{"formula": "Pb5(PO4)3Cl", "sg": "P63/m", "xc": "HSE06+D3", "a-axis length [Å]": 9.948, "lattice constant c [Å]": 7.257, "experiment": "a = 9.97, c = 7.33 Å (pyromorphite)"}
{"formula": "orthorhombic NaFeO₂", "sg": "Pna2₁", "xc": "MS2", "heat of formation [eV atom⁻¹]": -1.57, "experiment": "formation enthalpy -698.3 kJ/mol (orthorhombic, 298 K)"}
{"formula": "orthorhombic SrZrO₃", "sg": "Pnma", "xc": "r2SCAN0", "atomic volume [Å^3/atom]": 13.7, "experiment": "volume 13.79 Å³/atom (diffraction)"}
{"formula": "pyrite-type RhSe2", "sg": "Pa-3", "xc": "r2SCAN+D3", "heat of formation [eV atom⁻¹]": -0.48}
{"formula": "colquiriite LiCaAlF₆", "xc": "HSEsol", "calculated min. direct gap [eV]": 10.25, "experiment": "optical gap 11.07 eV (VUV absorption edge at 112 nm)"}
{"formula": "monoclinic Bi₄O₃(BO₃)₂", "sg": "P2₁/c", "xc": "DFT-HSE06", "remark": "of the electrons alone, at long wavelengths", "refractive index (RI)": 2.15, "birefringence Δn": 0.0458}
{"formula": "MnWO4", "sg": "P2/c", "xc": "HSEsol", "remark": "the highest of several in any direction", "longitudinal optical phonon frequency at the Γ point [cm⁻¹]": 917}
{"formula": "SbTeI", "sg": "C2/m", "case": "on the r2SCAN+rVV10 structure", "xc": "HSE06 with spin-orbit coupling", "calculated E_gap [eV]": 1.05, "experiment": "SbTeI (phase not stated): optical gap 1.25 eV (along c, E parallel to c)"}
{"formula": "rhombohedral Sm", "xc": "BEEF-vdW", "remark": "4f moments left out", "Sm spin moment [μ_B]": 0.00, "experiment": "ordered moment 0.1 μB (rhombohedral, for Sm)"}
{"formula": "rocksalt LaSe", "xc": "HSE06+D3", "heat of formation [eV atom⁻¹]": -2.30, "experiment": "formation enthalpy -398.5 kJ/mol (298.15 K, derived from measured atomisation enthalpy, Knudsen effusion mass spectrometry)"}
{"formula": "cubic CsPbCl₃", "xc": "vdW-DF3-opt2", "heat of formation [eV atom⁻¹]": -1.68}
{"formula": "rocksalt LaS", "xc": "vdW-DF-cx", "a-axis length [Å]": 5.819, "experiment": "a = 5.854 Å"}
{"formula": "Cd4As2Br3", "sg": "Pa-3", "xc": "r2SCAN+D4", "calculated min. direct gap [eV]": 1.48}
{"formula": "LuPd3", "sg": "Pm-3m", "xc": "r2SCAN+D4", "a-axis length [Å]": 4.039, "experiment": "a = 4.036 Å (diffraction)"}
{"formula": "InP", "xc": "r2SCAN+rVV10", "frequency of the highest optical mode at Γ with LO–TO splitting [cm⁻¹]": 342, "longitudinal optical phonon frequency at the Γ point [cm⁻¹]": 342, "experiment": "zone-centre LO phonon 347.5 cm⁻¹ (single crystal, 298 K, Raman scattering)"}
{"formula": "alpha-AgGaO₂", "sg": "R-3m", "xc": "rev-vdW-DF2", "B_0 [GPa]": 145, "experiment": "bulk modulus 172 GPa (delafossite, powder, high-pressure X-ray diffraction)"}
{"formula": "β-Na₂S₂", "sg": "P6₃/mmc", "xc": "r2SCANh", "atomic volume [Å^3/atom]": 21.9, "experiment": "Na2S2 (R-3m): volume 26.23 Å³/atom (diffraction)"}
{"formula": "scheelite SrWO₄", "sg": "I4₁/a", "xc": "vdW-DF-cx", "atomic volume [Å^3/atom]": 14.5}
{"formula": "monoclinic Na₂In₂SiS₆", "sg": "Cc", "xc": "r2SCAN0", "calculated E_gap [eV]": 4.51, "experiment": "band gap 3.27 eV (monoclinic)"}
{"formula": "dolerophanite (Cu₂O(SO₄))", "xc": "optB88-vdW", "atomic volume [Å^3/atom]": 12.1, "experiment": "volume 11.94 Å³/atom (diffraction)"}
{"formula": "orthorhombic LiClO₄", "sg": "Pnma", "xc": "r2SCAN0", "calculated E_gap [eV]": 9.93}
{"formula": "tetragonal YVO₄", "sg": "I4₁/amd", "xc": "DFT-PBE", "heat of formation [eV atom⁻¹]": -3.05}
{"formula": "Ni2SiO4", "sg": "Fd-3m", "xc": "DFT-PBE", "remark": "in its own antiferromagnetic order", "net magnetic moment μ [μB/atom]": 0.00}
{"formula": "monoclinic KYbSiS₄", "sg": "P2₁", "xc": "vdW-DF3-opt2", "Yb spin moment [μ_B]": 0.55}
{"formula": "NH4Cl", "sg": "P-43m", "xc": "r2SCAN+D3", "B_0 [GPa]": 28, "experiment": "NH4Cl (solid, Pm-3m): bulk modulus 18.2 GPa (single crystal, 300 K, from single-crystal elastic constants, cubic)"}
{"formula": "corundum-type Ti2O3", "sg": "R-3c", "xc": "r2SCAN0", "atomic volume [Å^3/atom]": 10.6, "experiment": "volume 10.44 Å³/atom (diffraction)"}
{"formula": "LiCa3OsO6", "sg": "R-3c", "xc": "AM05", "remark": "in its own antiferromagnetic order", "net magnetic moment μ [μB/atom]": 0.00}
{"formula": "γ-InSe", "sg": "R3m", "xc": "rev-vdW-DF2", "a-axis length [Å]": 4.056, "lattice constant c [Å]": 25.126, "experiment": "a = 4 Å (rhombohedral, X-ray diffraction)"}
{"formula": "orthorhombic CaBi₂", "sg": "Cmcm", "xc": "DFT-PBE", "heat of formation [eV atom⁻¹]": -0.55}
{"formula": "NaCl", "xc": "LAK", "shear modulus (isotropic average) [GPa]": 18.8, "polycrystalline elastic modulus E [GPa]": 47.1, "polycrystalline Poisson's ratio ν": 0.254, "elastic constant C11 [GPa]": 70.2, "elastic constant C12 [GPa]": 12.9, "elastic constant C13 [GPa]": 12.9, "experiment": "shear modulus 14.5 GPa (rocksalt), Young's modulus 40 GPa (polycrystal, hot forged), Poisson's ratio 0.25 (cubic, polycrystal, 293 K), C11 49.1 GPa (halite, single crystal, 298 K), C12 12.7 GPa (NaCl type, single crystal)"}
{"formula": "Mg2Pb", "sg": "Fm-3m", "xc": "DFT-HSE06", "calculated E_gap [eV]": 0.17}
{"formula": "rock-salt CoO", "sg": "Fm-3m", "xc": "AM05", "remark": "the same as without the splitting, since it is a metal in AM05", "frequency of the highest optical mode at Γ with LO–TO splitting [cm⁻¹]": 358, "experiment": "zone-centre LO phonon 552 cm⁻¹ (rock-salt, 298 K, IR reflectance)"}